* W3S4Se2 (space group #8): GFN1-xTB (tight binding) calculated largest energy gap near the Fermi level 1.542 eV, calculated HOMO-LUMO gap 1.542 eV
* ordered Sn0.5Si0.5O2 (space group #65), N on the O site (4-fold site), 12.5% N substitution: PBE0@PBE calculated largest energy gap near the Fermi level 3.571 eV, calculated HOMO-LUMO gap 3.571 eV, total spin moment m_s of the cell 1 μB, maximum local spin moment 0.316 μB
* RbLuS2 (space group R-3m): DFT (PBE) calculated largest energy gap near the Fermi level 2.334 eV, calculated HOMO-LUMO gap 2.334 eV [experimental value: RbLuS2 (R-3m): band gap 4.0 eV (doped, band edge in photoluminescence excitation)]
* ordered AuCl0.5Br0.5 (space group #109), neutral Cl vacancy defect, biaxial ε_∥ = -2.4% on (001), 32 atoms/cell: DFT (PBE) calculated largest energy gap near the Fermi level 1.334 eV, calculated HOMO-LUMO gap 0.068 eV
* ordered Ge0.5Si2.5N4 (space group #82): DFT (PBE) calculated largest energy gap near the Fermi level 3.556 eV, calculated HOMO-LUMO gap 3.556 eV
* platinum disulphide (space group #164), neutral S on the Pt site, 27-atom host supercell: hybrid DFT (HSE06) calculated largest energy gap near the Fermi level 0.356 eV, calculated HOMO-LUMO gap 0.356 eV [experimental value: undoped PtS2 (P-3m1): band gap 0.95 eV]
* ordered W0.5Mo0.5Se2 (space group #187): DFT (r2SCAN) calculated largest energy gap near the Fermi level 0.893 eV, calculated HOMO-LUMO gap 0.893 eV [experimental value: W0.5Mo0.5Se2 (monolayer, P63/mmc): optical gap 1.57 eV (monolayer, 300 K, photoluminescence)]
* GaAl2N3 (space group #8), Hg on the Ga site (site 1 of 2), substituted fraction x = 1/6: PBEsol+D3(BJ) (remark: doubtful: a missing or small moment may come from starting with too little spin, or none) calculated largest energy gap near the Fermi level 2.647 eV, calculated HOMO-LUMO gap 0.000 eV [experimental value: GaAl2N3 (alloy, P63mc): band gap 4.87 eV (film, optical transmittance and reflectance)]
* TeO2 (space group P43212), neutral O vacancy, 24-atom cell: HSE06@PBE calculated largest energy gap near the Fermi level 2.237 eV, calculated HOMO-LUMO gap 2.237 eV [experimental value: undoped TeO2 (α, P41212): optical gap 3.75 eV]
* ordered Hf0.75Zr0.25O2 (space group #115), neutral Zr on the Hf site (site 2 of 2), 48-atom host supercell: DFT (LDA) calculated largest energy gap near the Fermi level 4.235 eV, calculated HOMO-LUMO gap 4.235 eV
* Mg2ZnO3 (space group P-3m1), neutral Mg-on-Zn antisite, 24-atom cell: HSE06@PBE calculated largest energy gap near the Fermi level 5.217 eV, calculated HOMO-LUMO gap 5.217 eV
* zinc-blende aluminium arsenide: HSE06@PBE calculated largest energy gap near the Fermi level 2.132 eV, calculated HOMO-LUMO gap 2.132 eV [experimental value: band gap 2.15 eV (zincblende, 298 K)]